ZrSiC2 (space group P63mc) by PBE (remark: doubtful) → average high-frequency dielectric constant 13.92, n_avg (long-wavelength limit, mean over directions) 3.731
KCu2BN2 (space group I4/mmm) by LDA → lowest ω_opt(Γ) (< 0 if imaginary) -159.7 cm⁻¹
InGa5N6 (space group R3) by PBE → electron band mass 0.14 mₑ
vacancy-ordered double perovskite Cs2SnCl6 (space group Fm-3m) by PBE → calculated band gap Eg 2.66 eV [experiment: optical gap = 4.89 eV (powder, diffuse reflectance)]
ZnPbSTe (space group R3m) by LDA → E_form -0.34 eV atom⁻¹
Ba2OBr2 (space group Cmmm) by SevenNet-0 (machine-learned potential) → lowest ω_opt(Γ) (< 0 if imaginary) 25.37 cm⁻¹
VTaLi2O6 (space group R3) by LDA → E_form -2.84 eV atom⁻¹
Pd2BaPSb (space group P4mm), +2% (001) biaxial strain by PBE → average volume per atom 24.3 Å^3/atom
VP2O7 (space group P21/c) by PBEsol (remark: doubtful) → near-Fermi-level density of states (DOS, window half-width ≈ 0.4 eV) 0.301 states/eV per atom, spin polarisation near the Fermi level 99.58 %
NaCu2 (space group Fd-3m), on the lattice of NaAg2 by LDA → ν (Hill average) -0.003, isotropic aggregate VP 2.883 km/s, transverse elastic wave velocity in the polycrystal 2.042 km/s, ΘD (elastic) 245.2 K
ZrHfCN (space group R3m), +2% (0001) biaxial strain, out-of-plane dimension fixed by PW91 → near-Fermi-level density of states (DOS, window half-width ≈ 0.2 eV) 0.253 states/eV per atom, mean Fermi speed 8.145 10⁵ m/s
SbAlO3 (space group P4mm), P = 1 GPa by HSE06@PBE → calculated band gap Eg 2.15 eV